First-principles data

cubic TiVC₂ (No. 227) by r2SCAN -> formation energy -0.77 eV per atom
trigonal Li₆Zn₂In₄Ga₈Se₁₂S₅ (No. 164) by r²SCAN with independent particles and HSE06's gap, at long wavelengths -> independent-particle birefringence Δn in the long-wavelength limit 0.024, static refractive index in the independent-particle approximation 2.58
orthorhombic Ba₂IrO₃ (No. 71) by r2SCAN -> K0 109 GPa
stolzite (lead tungstate) by r²SCANh -> static relative permittivity 24.7 [experiment: static permittivity 21.4 (ceramic, microwave frequency)]
rhombohedral samarium nickelate (No. 167) by r2SCAN -> volume per atom 10.7 Å3/atom [experiment: SmNiO3 (Pnma): volume 10.96 Å³/atom (diffraction)]
tetragonal Y₂Co₂C₃ (No. 115) by r2SCAN -> G-modulus 67 GPa, E-modulus 173 GPa
α-titanium nitride iodide (No. 59) by r²SCAN+rVV10 -> formation energy -1.39 eV per atom
rhombohedral PoS₂ (No. 166) by DD-r²SCANH with spin-orbit coupling -> DD-r²SCANH Eg(min. direct) − Eg(fundamental) 0.11 eV
antifluorite dirhodium phosphide, spin-orbit: if heavy by r2SCAN -> line resistivity at 8 nm linewidth and 300 K (square cross-section, r2SCAN with any spin-orbit coupling correction) 16.0 uOhm cm
tetragonal AgAlSnSe₄ (No. 82), (100) surface plane by r²SCAN+rVV10 -> surface energy σ 0.68 J/m^2
low-temperature LaIr₂Si₂ by r2SCAN -> K0 156 GPa
tetragonal AuGa₅Te₈ (No. 111), temperature: 300 by r²SCAN+rVV10 -> direction-averaged phonon thermal conductivity of the isotopically pure crystal at 300 K from the Boltzmann transport equation with r2SCAN 1.42 W/m·K, τ_4ph⁻¹/τ_tot⁻¹ for heat-carrying modes (r2SCAN-BTE, T = 300 K) 15.2 %, MFP below which phonons contribute 50% of κ_lat at 300 K (r²SCAN, BTE) 16.7 nm
cubic RbRaYWO₆ (No. 216), temperature: 900, bands: hse06, carriers: electrons, doping: 19 by perturbation theory (r²SCAN) -> clamped-ion permittivity ε∞ used for AMSET transport calculations 4.4
VSi2 (Fddd), (311) surface by r2SCAN -> work function 4.43 eV [experiment: VSi2 (P6222): work function 3.2 eV (298 K)]
cubic K₂AgGaH₆ (No. 225) by r²SCAN+rVV10 -> net magnetization 0.00 Bohr magnetons per atom
cubic LiBe (No. 227) by r2SCAN -> K0 51 GPa
rhombohedral rhodium monotelluride (No. 166) by r²SCAN+D4 -> density ρ 8.77 g/cc, N(EF) 0.617 per eV per atom
orthorhombic DyMgB₄ (No. 65) by r2SCAN -> formation energy -0.47 eV per atom
Be4ZnSiC4 (P-4m2), (114) surface by r2SCAN -> work function 4.55 eV
tetragonal Pb₄MgSe₅ (No. 87) by HSE06 -> theoretical lowest direct bandgap 1.43 eV
trigonal MgCdInAsSe₂ (No. 156), start: r²SCAN, carriers: electrons by G0W0 from r²SCAN, with spin-orbit coupling where it matters, averaged at 300 K, over all directions -> G0W0 avg. electron mass m* 0.10 m_0
tetragonal Y₂Mg₃Ru (No. 123) by r2SCAN -> formation energy -0.21 eV per atom
cubic Ac₃Au₃As₄ (No. 220) by r2SCAN -> fully quasi-harmonic mean linear thermal expansivity at T = 300 K computed with r2SCAN 19.4 ppm/°C, fraction of the positive contribution to thermal expansion canceled by modes with negative Grüneisen parameters at 300 K (r2SCAN) 0.00 %
Rb3Ag2GaS4 (P21/c), temperature: 300 by Boltzmann equation in r²SCAN+rVV10 -> direction-averaged lattice contribution to the thermal conductivity at 300 K from Boltzmann transport theory at the r2SCAN level 0.41 W/m·K, minimum over directions of the lattice thermal conductivity κl at 300 K from r2SCAN Boltzmann transport 0.36 W/m·K, ratio of κL in the most conductive direction to that in the least conductive at 300 K (Boltzmann transport, r²SCAN) 1.26, mean phonon Γ/ω (r2SCAN+vdW, 300 K) 5.1 %, relative coherence contribution to the lattice thermal conductivity at 300 K (dispersion-corrected r2SCAN) 43 %
tetragonal Hf₂CN (No. 123) by the Boltzmann equation for a metal (on r²SCAN's electron-phonon coupling, with PBEsol's spin-orbit correction) -> conduction-electron mean free path at 300 K calculated with r2SCAN plus any correction for spin-orbit interaction 9.5 nm, ρph(300 K) 12.51 uOhm cm, line resistivity at 8 nm linewidth and 300 K (square cross-section, r2SCAN with any spin-orbit coupling correction) 18.4 uOhm cm, Drude relaxation time at 300 K (r2SCAN, with any spin-orbit correction) 9.1 fs, maximum-to-minimum directional resistivity ratio from r2SCAN with any spin-orbit coupling correction 1.18, phonon-limited resistivity at 300 K along the most conductive direction (r2SCAN, with any spin-orbit correction) 11.25 uOhm cm
trigonal La₆Al₁₄Sn₁₈Ge₂Sb₁₉ (No. 164), pair: Ge Sn by PET-MAD, in a cluster expansion on structures that the potential relaxed and DFT didn't -> order–disorder transition temperature from an MLIP-based cluster expansion 280 K, complete disordering temperature (MLIP-based cluster expansion) 1220 K, antisite concentration at 1000 K from a cluster expansion fitted to a machine-learned potential 78.4 %, ordering energy ΔE_ord (CE trained on ML potential energies) 3 meV/atom
tetragonal La₃Si₆N₁₁ (No. 100) by HSE06 -> theoretical lowest direct bandgap 4.28 eV
cubic MgSn₂S₄ (No. 227) by r²SCAN, from the optical spectrum -> Drude plasma frequency 3.24 eV
AgHgInS3 (C2221) by r²SCAN+rVV10 -> formation energy -0.43 eV per atom
Ni15Ge2O19 (P-31m) by r²SCAN+U -> density ρ 5.64 g/cc, energy relative to competing phases 100 meV/atom
KBiP2S6 (P21), (101) surface by r2SCAN -> surface energy σ 0.17 J/m^2
tetragonal Cu₂MoO₄ (No. 122) by r²SCAN+U -> formation energy -1.30 eV per atom